Calculated properties

r²SCAN+rVV10 predicts that Tl2SnS3 [Pnma, No. 62] has a volume of 26 Å³ per atom. In experiments on Tl2SnS3 (C2/m), the volume is 27.15 Å³/atom (diffraction).

r²SCAN+rVV10 gives Co2GaTaS6 [I-4m2, No. 119] a volume of 17 Å³ per atom.